We ran r2SCAN+rVV10 on Cs2CuSbCl6 (Fm-3m) and found that its first-neighbor distance r(Cu–Cl) is 2.49 angstrom, its first-neighbor distance r(Sb–Cl) is 2.67 angstrom and its first-neighbor distance r(Cs–Cl) is 3.65 angstrom. When tetragonal EuCo2P2 (I4/mmm, No. 139) is calculated with DFT-r2SCAN, the logarithmic derivative of the magnetic moment with respect to volume is -0.31 and the hydrostatic bulk modulus is 73.0 GPa. We ran DFT-r2SCAN on Hf4SiC2As (P-6m2) and found that its lightness in the CIE L*a*b* color space is 75, its a* value is 3, its CIE b* is 2 and its colour coordinate C* (CIELAB) is 4. We ran DFT-r2SCAN on triclinic Ca13Nb3Si8O36 (P1, No. 1) and found that its volume per atom is 13.0 Å³/atom. We ran DFT-r2SCAN on rhombohedral Hf2InP (R3m, No. 160) and found that its plasma frequency ω_p is 3.70 eV, its RMS Fermi velocity is 5.08 ×10⁵ m/s, its ρλ is 19.1 ×10⁻¹⁶ Ω m², its ω_p,min is 3.20 eV, its maximum plasma frequency is 3.93 eV and its ρλ product along the best axis is 17.5 ×10⁻¹⁶ Ω m². We ran r2SCAN+rVV10 on C26H20N2O2S4 (P-1) and found that its oxygen electric field gradient (V_zz) is -13.8 ×10²¹ V/m², its EFG asymmetry parameter η at the O site is 0.14, its absolute value of the nuclear quadrupole coupling constant of oxygen is 8.52 MHz, its highest nuclear quadrupole resonance frequency of oxygen is 2.55 MHz, its nitrogen electric field gradient (V_zz) is -6.28 ×10²¹ V/m² and its EFG asymmetry parameter η at the N site is 0.05. When rhombohedral Sc3Fe7Co2 (R-3m, No. 166) is calculated with r2SCAN with spin–orbit coupling, the spin-only magnetisation is 1.22 T. We ran DFT-r2SCAN on Fe7Ni5 (Cmmm) and found that its volume per atom is 11.4 Å³/atom. We ran DFT-r2SCAN on rhombohedral La8Ir4Au (R-3m, No. 166) and found that its intensity reflection coefficient at 450 nm is 35 %, its intensity reflection coefficient at 550 nm is 37 %, its intensity reflection coefficient at 633 nm is 52 % and its intensity reflection coefficient at 650 nm is 53 %. When ZrTiSi (P4/nmm) is calculated with DFT-r2SCAN, the elastic shear modulus is 77.5 GPa, the Young's modulus of elasticity is 196 GPa, the ν is 0.26, the density is 5.22 g/cm^3, the hydrostatic bulk modulus is 136 GPa and the universal anisotropy index A^U is 1.8. We ran DFT-r2SCAN on monoclinic SrCa3Cu (P21/m, No. 11) and found that its volume per atom is 38.8 Å³/atom. We ran DFT-r2SCAN on TiFe (Pm-3m) and found that its formation enthalpy is -0.23 eV atom⁻¹. In experiments on TiFe (Pm-3m), the formation enthalpy is -45 kJ/mol (at 298 K, by solution calorimetry). We ran DFT-r2SCAN on hexagonal TiVZn6 (P-6m2, No. 187) and found that its DOS at the Fermi level is 0.48 per eV per atom. We ran r2SCAN+rVV10 shifted to the HSE06 gap on KBaTaS4 (P21/m) and found that its refractive index n (λ → ∞) is 2.15, its electronic dielectric constant is 4.61, its real part of the complex refractive index at 589 nm is 2.25, its optical birefringence (λ → ∞) is 0.063, its 589 nm birefringence is 0.075 and its constringence is 14. When rhombohedral RbTl2TmCl6 (R-3, No. 148) is calculated with r2SCAN+rVV10 shifted to the HSE06 gap, the RI at 589 nm (polarization ⊥ c) is 1.83 and the n_c(589 nm) is 1.82. When tetragonal Cs2TiI2Cl4 (I4/mmm, No. 139) is calculated with r2SCAN+rVV10, the average Bader charge of Cs is 0.86 e, the average Bader charge of Ti is 2.00 e, the average Bader charge of I is -0.53 e and the average Bader charge of Cl is -0.67 e.